{"compound": "PbBr2 (lead dibromide)", "space_group": "P4_2/mnm, #136", "method": "HSE", "calculated band gap [eV]": 3.38, "measured": "PbBr2 (Pnma): optical gap 3.97 eV (8 K, polarized reflectance)"}
{"compound": "Ni3B (trinickel boride)", "space_group": "Pnma, #62", "system": "-2.4% uniaxial strain along [010]", "method": "PET-OMat-S (machine-learned potential)", "volume [Å³ per atom]": 9.3, "measured": "unstrained Ni3B (Pnma): volume 9.48 Å³/atom (293 K, diffraction)"}
{"compound": "HfTa4C5 (tetratantalum hafnium pentacarbide)", "space_group": "C2/m, #12", "method": "PET-MAD-S 1.6 (machine-learned potential)", "remark": "without LO-TO splitting", "top optical phonon [cm⁻¹]": 629}
{"compound": "AlCl3 (aluminum trichloride)", "space_group": "C2/m, #12", "system": "at 4 GPa", "method": "PBE+D3(BJ)", "hole mass (harmonic mean over directions) [m_e]": 1.298}
{"compound": "CsRbGe2Cl6", "space_group": "Pm, #6", "system": "-0.8% uniaxial strain along [100]", "method": "GGA-PBEsol", "mean electron mass [electron masses]": 1.11}
{"compound": "Tl2MnGeTe4", "space_group": "I-42m, #121", "system": "+2.4% biaxial strain in the (001) plane, other dimensions held", "method": "RPBE", "net moment [μB per atom]": 0.00}
{"compound": "Pt", "space_group": "Fm-3m", "method": "MEAM (force field)", "volume [Å³ per atom]": 15.0, "measured": "volume 15.09 Å³/atom (diffraction)"}
{"compound": "Cu2FeTiSe4", "space_group": "I-42m, #121", "method": "DFT-LDA", "density of states within about 0.4 eV of the Fermi level [states/eV per atom]": 0.627, "largest spin moment on one atom [μB]": 3.040}
{"compound": "K2YAuCl6", "space_group": "Fm-3m, #225", "method": "GGA-PBE", "volume [Å³ per atom]": 30.7}
{"compound": "LiInPCl", "space_group": "R3m, #160", "method": "r²SCAN", "remark": "doubtful", "hole mass (harmonic mean over directions) [m_e]": 0.335}
{"compound": "Sc2GaAl3N6", "space_group": "P3m1, #156", "method": "PET-OMAD-S+D3(BJ) (machine-learned potential)", "bulk modulus [GPa]": 233}
{"compound": "MgTiCo6C2", "space_group": "P4/mmm, #123", "system": "+2% uniaxial strain along [100]", "method": "GGA-PBEsol", "remark": "doubtful: the average over energy may be far from the value at the Fermi level itself, and can even change the other way", "density of states within about 0.2 eV of the Fermi level [states/eV per atom]": 0.446}
{"compound": "Ti2InN", "space_group": "P6_3/mmc, #194", "system": "at 3 GPa", "method": "PW91", "density of states within about 0.2 eV of the Fermi level [states/eV per atom]": 0.537}
{"compound": "hexagonal lanthanum(III) oxide", "method": "r²SCAN", "density [g/cm³]": 6.584, "mean distance to the nearest neighbour [Å]": 2.438, "lattice constant a [Å]": 3.935, "lattice constant c [Å]": 6.127, "mean distance from the La site to its 7 nearest neighbours [Å]": 2.533, "measured": "density 6.51 g/cm³ (theoretical full density), a = 3.937, c = 6.13 Å (hexagonal)"}
{"compound": "Ni4CdGe", "space_group": "P-6m2", "method": "PET-OMat-S (machine-learned potential)", "remark": "without LO-TO splitting", "top optical phonon [cm⁻¹]": 286}
{"compound": "ScAlN2", "space_group": "R-3m", "method": "GGA-PBEsol", "energy relative to the R-3m order with 25% unlike pairs [meV/atom]": -0.385}